Task: estimate the LAK result for rutile HfO2 (space group No. 136) ((001) biaxial strain, ε = -2%).
Answer: atomic volume 12.3 A^3/atom
As measured, unstrained HfO2 (P21/c) has a volume of 11.53 Å³/atom (diffraction).

Q: What does DFT (r2SCAN) give for Si3Ni2 (space group No. 139)?
A: The average DOS within approximately ±0.2 eV of the Fermi level is 0.357 states/eV per atom.

Q: What does BLYP give for VCu2 (space group Cmcm)?
A: The average DOS within approximately ±0.2 eV of the Fermi level is 0.798 states/eV per atom.

Task: estimate the hybrid DFT (HSE06) result for Au2SrBaP2 (space group No. 164).
Answer: calculated energy band gap 0.00 eV

Q: What does DFT (PBEsol) give for ZnLa2Ca (space group No. 123)?
A: The atomic volume is 31.4 A^3/atom.

Task: estimate the PET-OMAD-S+D3(BJ) (machine-learned potential) result for SO3 (space group No. 52).
Answer: κ_l,avg (300 K) 17.52 W m⁻¹ K⁻¹ and Tr(κ_L)/3 at 300 K with zero isotopic mass variance 17.56 W m⁻¹ K⁻¹

Q: What does DFT (PBEsol) give for CsRbLi2I4 (space group Imm2) (-1% biaxial strain in the (100) plane)?
A: The calculated energy band gap is 3.61 eV.

Q: What does evGW@r²SCAN give for Cu2InYO4 (space group No. 166) (1/1 SL)?
A: The calculated energy band gap is 2.32 eV.

Task: estimate the hybrid DFT (HSE06) result for In4Te3 (space group No. 166) (in the Bi4Te3 lattice).
Answer: average DOS within approximately ±0.2 eV of the Fermi level 0.350 states/eV per atom

Q: What does DFT (r2SCAN) give for Rb2SnTeO6 (space group R3) (on the lattice of K2SnTeO6)?
A: The minimum optical phonon frequency ω_min at the Γ point (imaginary modes negative) is 114.4 cm^-1, the mean electronic dielectric constant ε_∞ is 3.136, the isotropically averaged refractive index n(λ → ∞) is 1.771 and the n_e − n_o is -0.126.

Task: estimate the DFT (r2SCAN) result for Ti2SiC (space group No. 123) (uniaxial [100] strain of -0.5%) (remark: doubtful).
Answer: minimum optical phonon frequency ω_min at the Γ point (imaginary modes negative) -74.65 cm^-1

Task: estimate the DFT (r2SCAN) result for Ga2AlN3 (space group I-4m2) (at 10 GPa).
Answer: atomic volume 10.6 A^3/atom

Task: estimate the PET-OMat-S+D3(BJ) (machine-learned potential) result for Co4P4SeS3 (space group No. 146).
Answer: bulk elastic modulus 159 GPa

Q: What does DFT (r2SCAN) give for NiCo3AgNb (space group No. 160) (+1.5% biaxial strain parallel to (0001), zero out-of-plane strain)?
A: The average DOS within approximately ±0.2 eV of the Fermi level is 0.858 states/eV per atom, the spin polarization P close to the Fermi level is -35.87 %, the highest spin moment of any atom is 1.709 μ_B, the E(ε) − E(0) is 8.422 meV atom⁻¹ and the average in-plane stress (tensile positive) is 6.650 GPa.

Q: What does DFT (LDA) give for Al2Ca2Se5 (space group No. 164)?
A: The heat of formation is -1.33 eV/atom.

Q: What does DFT (PBEsol) give for Ga6PtNiCo4 (space group No. 139) (at p = 15 GPa)?
A: The average DOS within approximately ±0.4 eV of the Fermi level is 0.392 states/eV per atom.